MgTi2Pt9 (P4/mmm, tetragonal) was studied in HISS, where its volume equals 14.8 Å³/atom.
Within MS1, hcp argon (external pressure of 2 GPa) is found to have a hole mass (harmonic mean over directions) of 2.320 m_e.
Sr2Pd4Si3 (I-4m2, tetragonal) was studied in PET-OMat-S (machine-learned potential), where its bulk modulus equals 81 GPa.
Co2Pt2Ni3 (R3m, rhombohedral) was studied in PBEsol, where its density of states within about 0.2 eV of the Fermi level equals 1.262 states/eV per atom, its spin polarisation near the Fermi level equals -71.50 % and its largest spin moment on one atom equals 1.796 μB.
ScZr2Rh4Zn (R-3m, rhombohedral) (+3% (11-20) biaxial strain, out-of-plane dimension fixed) was studied in r2SCAN, where its density of states within about 0.2 eV of the Fermi level equals 0.610 states/eV per atom, its energy relative to the unstrained cell equals 30.86 meV/atom and its mean in-plane stress, positive in tension equals 9.652 GPa.
Within r²SCAN-L, antiperovskite Ti3AlN (+3.6% uniaxial deformation along [001]) is found to have a volume of 14.0 Å³/atom.
Within HSE06, LiAgScAlSe4 (C2, monoclinic) is found to have a computed band gap of 3.10 eV.
AgGaP2Se6 (P-31c, trigonal) ((0001)-plane biaxial strain: -0.5%) was studied in rev-vdW-DF2, where its volume equals 23.4 Å³/atom. In experiments on unstrained AgGaP2Se6 (P-31c), the volume is 23.44 Å³/atom (diffraction).
Within AK13, ScAg2BiS4 (P2/m, monoclinic) is found to have an onset of strong absorption (10 per μm) of 2.233 eV, a reflectance at 589 nm of 36.20 %, a refractive index at 589 nm of 4.005, an extinction coefficient at 589 nm of 0.244, a refractive index at 193 nm of 1.312 and an extinction coefficient at 193 nm of 1.404.
Cu5Co3PtNi (P4mm, tetragonal) was studied in EAM (force field), where its volume equals 11.7 Å³/atom.
Within r2SCAN, Ti4FeCo3 (I4/mmm, tetragonal) (ordered, space group I4/mmm, 50% unlike pairs) (remark: doubtful: it includes the strain energy of another functional's geometry) is found to have an energy relative to the P4/mmm order of -4.680 meV/atom.
Within PBEsol, Au5PbGe (P4/mmm, tetragonal) is found to have a bulk modulus of 111 GPa.